{"compound": "Sr2ZnCuO4", "space_group": "Amm2", "method": "DFT-r2SCAN", "density of states N(E) averaged over approximately EF ± 0.4 eV [states/eV per atom]": 0.303, "DOS spin polarization near EF [%]": -77.13, "highest zone-center phonon frequency of the computed cell [cm⁻¹]": 615.7, "maximum local spin moment [μ_B]": 0.569, "enthalpy of mixing ΔH_mix from the Cmcm end members SrZnO2 and SrCuO2 [meV/atom]": 24.29}
{"compound": "WSTe", "space_group": "F-43m", "system": "on the lattice of SnSTe", "method": "DFT-HSE06", "density of states N(E) averaged over approximately EF ± 0.4 eV [states/eV per atom]": 0.658}
{"compound": "HfCdGa2", "space_group": "C2/m", "method": "DFT-PBEsol", "density of states N(E) averaged over approximately EF ± 0.4 eV [states/eV per atom]": 0.321, "highest zone-center phonon frequency of the computed cell [cm⁻¹]": 197.3}
{"compound": "TiIr4", "space_group": "I4/m", "method": "DFT-HSE06", "density of states N(E) averaged over approximately EF ± 0.4 eV [states/eV per atom]": 0.456}
{"compound": "Co5IrNi3", "space_group": "P31m", "method": "DFT-r2SCAN", "density of states N(E) averaged over approximately EF ± 0.4 eV [states/eV per atom]": 0.944, "DOS spin polarization near EF [%]": -65.64, "highest zone-center phonon frequency of the computed cell [cm⁻¹]": 277.1, "maximum local spin moment [μ_B]": 1.957, "enthalpy of mixing ΔH_mix from the P-3m1 end members Ir2Ni and Co2Ni [meV/atom]": 2.943}
{"compound": "Ga3N2As", "space_group": "P3m1", "method": "r2SCAN-L", "density of states N(E) averaged over approximately EF ± 0.4 eV [states/eV per atom]": 0.092}
{"compound": "Sr3Ca3Co2CuAl3", "space_group": "Cm", "method": "DFT-r2SCAN", "density of states N(E) averaged over approximately EF ± 0.4 eV [states/eV per atom]": 0.824, "highest zone-center phonon frequency of the computed cell [cm⁻¹]": 319.0, "enthalpy of mixing ΔH_mix from the R3m end members SrCaCuAl and SrCaCoAl [meV/atom]": -2.586}
{"compound": "MgIrNiGa", "space_group": "I-4m2", "method": "DFT-PBEsol", "density of states N(E) averaged over approximately EF ± 0.4 eV [states/eV per atom]": 0.392}
{"compound": "PdPt2TeS4Se", "space_group": "P1", "method": "r2SCAN+rVV10", "density of states N(E) averaged over approximately EF ± 0.4 eV [states/eV per atom]": 0.263}
{"compound": "TaVIr6Al4", "space_group": "I4/mmm", "system": "-1.2% uniaxial strain along [001]", "method": "DFT-r2SCAN", "density of states N(E) averaged over approximately EF ± 0.4 eV [states/eV per atom]": 0.359, "strain-induced change in total energy [meV/atom]": 1.813, "uniaxial stress (tension positive) [GPa]": -3.346}
{"compound": "ZrTiTa4Mo6", "space_group": "C2/m", "method": "DFT-r2SCAN", "density of states N(E) averaged over approximately EF ± 0.4 eV [states/eV per atom]": 1.010}
{"compound": "HfRh2Zn", "space_group": "Immm", "method": "SOGGA11", "density of states N(E) averaged over approximately EF ± 0.4 eV [states/eV per atom]": 0.313}
{"compound": "Hf4GeSi", "space_group": "I422", "method": "rev-vdW-DF2", "density of states N(E) averaged over approximately EF ± 0.4 eV [states/eV per atom]": 0.439}
{"compound": "InZr4Cu", "space_group": "P4/mmm", "method": "DFT-HSE06", "density of states N(E) averaged over approximately EF ± 0.4 eV [states/eV per atom]": 0.583, "highest zone-center phonon frequency of the computed cell [cm⁻¹]": 211.6}
{"compound": "theta-MnN", "space_group": "I4/mmm", "measured": "MnN (theta-MnN, tetragonally distorted NaCl type, I4/mmm): ordered moment 3.3 μB (for Mn, 300 K, neutron powder diffraction)", "method": "WC", "density of states N(E) averaged over approximately EF ± 0.4 eV [states/eV per atom]": 0.450, "maximum local spin moment [μ_B]": 3.071}
{"compound": "ZrV5", "space_group": "P2/m", "method": "DFT-r2SCAN", "density of states N(E) averaged over approximately EF ± 0.4 eV [states/eV per atom]": 1.592, "highest zone-center phonon frequency of the computed cell [cm⁻¹]": 267.4}
{"compound": "Ru4Ni2AlIn5", "space_group": "I4/mmm", "method": "DFT-PBEsol", "density of states N(E) averaged over approximately EF ± 0.4 eV [states/eV per atom]": 0.738, "polycrystalline shear modulus in the Voigt-Reuss-Hill approximation [GPa]": 73.83, "E_VRH [GPa]": 193.8, "c11 [GPa]": 291.2, "c12 [GPa]": 85.41, "c13 [GPa]": 135.6}
{"compound": "Ti2CoAl8", "space_group": "P4/mmm", "system": "on the lattice of Zr2CoAl8", "method": "HISS+SOC", "density of states N(E) averaged over approximately EF ± 0.4 eV [states/eV per atom]": 0.341}
{"compound": "YNiAl2", "space_group": "P4/mmm", "method": "BEEF-vdW", "density of states N(E) averaged over approximately EF ± 0.4 eV [states/eV per atom]": 0.663}
{"compound": "Ag3Au2Sn", "space_group": "C2", "method": "DFT-HSE06", "density of states N(E) averaged over approximately EF ± 0.4 eV [states/eV per atom]": 0.225, "highest zone-center phonon frequency of the computed cell [cm⁻¹]": 145.7, "enthalpy of mixing ΔH_mix from the R32 end members Au5Sn and Ag5Sn [meV/atom]": -32.17}
{"compound": "AgAu4Sn", "space_group": "F-43m", "method": "DFT-HSE06", "density of states N(E) averaged over approximately EF ± 0.4 eV [states/eV per atom]": 0.406, "highest zone-center phonon frequency of the computed cell [cm⁻¹]": 214.2}
{"compound": "SnGe5P6", "space_group": "Cm", "method": "DFT (LDA)", "density of states N(E) averaged over approximately EF ± 0.4 eV [states/eV per atom]": 0.079}
{"compound": "ZrTa3Si3GeTe4", "space_group": "Cm", "method": "HSE06+D3(BJ)", "density of states N(E) averaged over approximately EF ± 0.4 eV [states/eV per atom]": 0.316, "enthalpy of mixing ΔH_mix from the I4mm end members ZrTa3Si4Te4 and ZrTa3Ge4Te4 [meV/atom]": 1.304}
{"compound": "Hf3Ti3MoW2Cu3", "space_group": "Imm2", "method": "DFT-HSE06", "density of states N(E) averaged over approximately EF ± 0.4 eV [states/eV per atom]": 0.585, "enthalpy of mixing ΔH_mix from the F-43m end members HfTiMoCu and HfTiWCu [meV/atom]": -1.438}
{"compound": "Pd4Ag", "space_group": "C2/m", "method": "BLYP", "density of states N(E) averaged over approximately EF ± 0.4 eV [states/eV per atom]": 1.450}
{"compound": "Ca2IrRhAg", "space_group": "Cm", "method": "rev-vdW-DF2", "density of states N(E) averaged over approximately EF ± 0.4 eV [states/eV per atom]": 0.671}
{"compound": "SrPdMnSi2", "space_group": "F222", "method": "DFT-r2SCAN", "density of states N(E) averaged over approximately EF ± 0.4 eV [states/eV per atom]": 0.415, "DOS spin polarization near EF [%]": 22.11, "maximum local spin moment [μ_B]": 3.716}
{"compound": "BaNiSi", "space_group": "P4/nmm", "method": "DFT-HSE06", "density of states N(E) averaged over approximately EF ± 0.4 eV [states/eV per atom]": 0.559}
{"compound": "SnGeSi4", "space_group": "P3m1", "method": "DFT (LDA)", "density of states N(E) averaged over approximately EF ± 0.4 eV [states/eV per atom]": 0.081}
{"compound": "HfW3Se7Te", "space_group": "P3m1", "method": "r2SCAN+SOC", "density of states N(E) averaged over approximately EF ± 0.4 eV [states/eV per atom]": 0.141}
{"compound": "CoMnB", "space_group": "Fmmm", "method": "DFT-r2SCAN", "density of states N(E) averaged over approximately EF ± 0.4 eV [states/eV per atom]": 0.697, "DOS spin polarization near EF [%]": -21.94, "highest zone-center phonon frequency of the computed cell [cm⁻¹]": 591.1, "maximum local spin moment [μ_B]": 1.867}
{"compound": "NiTe5", "space_group": "P2/m", "method": "DFT-PBEsol", "density of states N(E) averaged over approximately EF ± 0.4 eV [states/eV per atom]": 0.475, "highest zone-center phonon frequency of the computed cell [cm⁻¹]": 224.6}